In the lab, unstrained ZnTe (F-43m) shows a band gap of 2.39 eV (2 K). Within HSE06@PBE, ZnTe (zinc telluride) (+1.6% biaxial strain in the (001) plane, other dimensions held) is found to have a calculated min. direct gap of 2.014 eV. B₂NP [#115] (-0.5% biaxial strain in the (001) plane) was studied in PBE0@PBE, where its calculated min. direct gap equals 2.807 eV. Within r²SCAN, AgCuI₂ [#140] is found to have a calculated min. direct gap of 0.580 eV. As measured, CdSe (F-43m) has a band gap of 1.7 eV (sphalerite, 300 K, direct). Within GW (G0W0@PBEsol), zincblende cadmium selenide [#216] is found to have a calculated min. direct gap of 1.208 eV. Within HSE03, ScGa₂AlN₄ [#115] is found to have a calculated min. direct gap of 3.631 eV. In₄P₃As [#115] was studied in HSE06@PBE, where its calculated min. direct gap equals 1.040 eV. Within HSE, matlockite-type SrFI (on the lattice of BaFI) is found to have a calculated min. direct gap of 5.205 eV. Ba₂InSbO₆ [#225] was studied in HSEsol, where its calculated min. direct gap equals 2.450 eV. When BAs (zinc blende, F-43m) at ambient pressure is measured, the smallest direct gap is 4.12 eV (300 K, spectroscopic ellipsometry). Within PBE0, cubic boron arsenide [#216] (at 4 GPa) is found to have a calculated min. direct gap of 4.904 eV. GeSiC2 [P-4m2] (+1% uniaxial strain along [001]) was studied in GW (G0W0@PBE), where its calculated min. direct gap equals 2.610 eV. Experimentally, SiO2 (P42/mnm) at ambient pressure has an optical gap of 8.75 eV (single crystal, 290 K, optical absorption threshold). stishovite (SiO2) [P42/mnm] (at 5 GPa) was studied in GW (G0W0@PBE), where its calculated min. direct gap equals 8.238 eV. In the lab, unstrained Mg2Si (Fm-3m) shows a smallest direct gap of 2.17 eV (roughly, at 77 K, by reflectivity). Mg2Si [Fm-3m] (+3% uniaxial strain along [001]) was studied in HSE03, where its calculated min. direct gap equals 2.227 eV. Experiment gives unstrained GaN (wurtzite, P63mc) a band gap of 3.42 eV. GaN (gallium(III) nitride) (+1.5% biaxial strain in the (0001) plane) was studied in mBJ, where its calculated min. direct gap equals 2.962 eV. Within HSE06@PBE, B₃PAsSb [#44] is found to have a calculated min. direct gap of 1.181 eV. Au2S [Pn-3m] was studied in GW (G0W0@LDA), where its calculated min. direct gap equals 2.786 eV. Experiment gives CsK2Sb (Fm-3m) at ambient pressure a band gap of 1.0 eV. CsK₂Sb (potassium cesium antimonide) [#225] (at 1.5 GPa) was studied in HSE, where its calculated min. direct gap equals 1.969 eV.